tetragonal RaFe<sub>2</sub>AsP (I4mm, No. 107) | GGA-PBE | largest local moment 0.69 Bohr magnetons | magnetization 0.00 T | absolute DOS spin polarization at E<sub>F</sub> 0.0 % | lowest energy among non-FM spin configurations, referenced to FM -4 meV per magnetic atom
rhombohedral CrVO<sub>3</sub> (R3c, No. 161) | r2SCAN+U | cell volume per atom 9.9 Å³/atom
tetragonal CoMnSe<sub>2</sub> (I-42d, No. 122) | r²SCAN | calculated energy gap 0.93 eV
trigonal Ca<sub>2</sub>Co<sub>15</sub>Br<sub>2</sub> (P-3, No. 147) | r²SCAN (remark: the magnetic order is undecided) | largest local moment 1.95 Bohr magnetons | magnetization 1.01 T | absolute DOS spin polarization at E<sub>F</sub> 61 % | lowest energy among non-FM spin configurations, referenced to FM 0.0 meV per magnetic atom
tetragonal BaLaO(BO<sub>3</sub>) (P-42<sub>1</sub>m, No. 113) | r²SCAN | net magnetic moment μ 0.00 Bohr magnetons per atom
trigonal LaCoMnO<sub>6</sub> (P312, No. 149) | r²SCAN | density 5.39 g cm⁻³ | cohesive energy 5.33 eV atom⁻¹
BaLaFe2O6 (Fm-3m) | r²SCAN | net magnetic moment μ 0.00 Bohr magnetons per atom
orthorhombic LaMnAsO (Cmcm, No. 63) | r2SCAN+rVV10 | cell volume per atom 18.5 Å³/atom
scheelite-type SrWO<sub>4</sub> | HSE06 | calculated direct gap E<sub>g</sub>^dir 6.07 eV
half-Heusler MnNiAs | GGA-PBE | cell volume per atom 14.9 Å³/atom
tetragonal NiMnN (P4/mmm, No. 123) | r²SCAN | cell volume per atom 10.1 Å³/atom
full-Heusler Rh<sub>2</sub>NiSn | r²SCAN | cell volume per atom 14.5 Å³/atom [experimental value: volume = 14.44 Å³/atom (diffraction)]